First-principles data

Calculations on hcp strontium (space group P63/mmc) with r²SCAN yield a density of states within about 0.2 eV of the Fermi level of 1.262 states/eV per atom, a mean Fermi velocity of 3.348 10⁵ m/s, a Drude plasma energy (mean over directions) of 2.898 eV, a Drude plasma energy (in the basal plane) of 2.587 eV, a Drude plasma energy (along c) of 3.437 eV and a resistivity times mean free path, ρλ (mean over directions) of 28.25 10⁻¹⁶ Ω m².
With GGA-PBEsol, we obtain for ordered Si0.25Ge0.75O2 (space group Immm) a density of 5.728 g/cm³, a mean distance to the nearest neighbour of 1.831 Å, a lattice constant a of 5.670 Å, a lattice constant b of 6.174 Å, a lattice constant c of 6.194 Å and a mean distance from Ge to its 6 nearest neighbours of 1.889 Å.
Calculations on Pd3Rh (space group Pm-3m) with GGA-PBEsol yield a longitudinal speed of sound in a polycrystal of 5.214 km/s, a transverse speed of sound in a polycrystal of 2.539 km/s and an elastic Debye temperature of 349.8 K.
Calculations on pyrite-type OsS2 (space group Pa-3) with GGA-PBEsol (remark: doubtful) yield a density of states within about 0.4 eV of the Fermi level of 0.057 states/eV per atom.
Calculations on BeSO4 (space group I-4) with r²SCAN yield an elastic constant C33 of 102.2 GPa, an elastic constant C44 of 38.40 GPa, a Poisson's ratio (Hill average) of 0.121, a longitudinal speed of sound in a polycrystal of 5.817 km/s, a transverse speed of sound in a polycrystal of 3.819 km/s and an elastic Debye temperature of 549.8 K.
With GGA-PBEsol, we obtain for alpha-germanium monotelluride (-2% uniaxial strain along [1-100]) a transverse speed of sound in a polycrystal of 2.302 km/s and an elastic Debye temperature of 255.4 K. Experiment gives unstrained GeTe (R3m) a transverse speed of sound of 1.8 km/s (polycrystal, resonant ultrasound spectroscopy) and a Debye temperature of 166 K (calorimetric, low-temperature limit).
With GGA-PBEsol, we obtain for ordered Ga0.5Al0.5P (space group P3m1) (at 8 GPa) a lattice constant a of 3.744 Å, a lattice constant c of 6.177 Å, a density of 3.513 g/cm³, a mean distance to the nearest neighbour of 2.298 Å, a shortest distance from Ga to its first shell of neighbours of 2.298 Å and a longest distance from Ga to its first shell of neighbours of 2.301 Å.
With PET-OMAD-S (machine-learned potential), we obtain for hcp zirconium (at 6 GPa) (remark: without LO-TO splitting) a highest zone-center phonon of 186 cm⁻¹.
Calculations on delta-AuSn (space group P63/mmc) (at 2 GPa) with GGA-PBEsol yield a phonon-limited resistivity at 300 K of 10.6 μΩ cm. Experiment gives AuSn (nickel arsenide structure, P63/mmc) at ambient pressure a resistivity of 10 μΩ cm (298 K, approximate).
With GGA-PBEsol, we obtain for KLaO2 (space group R-3m) a volume of 18.2 Å³ per atom. In experiments on it, the volume is 18.49 Å³/atom (diffraction).
With DFT-LDA, we obtain for LiBiSe2 (space group R-3m) an electron effective mass of 0.17 electron masses.
With optB88-vdW, we obtain for β′-MgAg (+2.4% biaxial strain in the (110) plane, other dimensions held) (remark: doubtful) an energy relative to the unstrained cell of 10.33 meV/atom.
Calculations on HfWAlC (space group P-6m2) with revPBE yield a formation energy of -0.39 eV per atom.
With r²SCAN, we obtain for KO3Br (space group R3m) a calculated band gap of 3.93 eV.
Calculations on lithia (Li2O) (space group Fm-3m) (at 5 GPa) with GW (G0W0@PBE) yield a calculated band gap of 7.57 eV. In the lab, Li2O (Fm-3m) at ambient pressure shows a band gap of 8.0 eV.
Calculations on ditantalum boride (Ta2B) (space group P-3m1) with GGA-PBE yield a volume of 14.7 Å³ per atom. As measured, Ta2B (I4/mcm) has a volume of 13.56 Å³/atom (diffraction).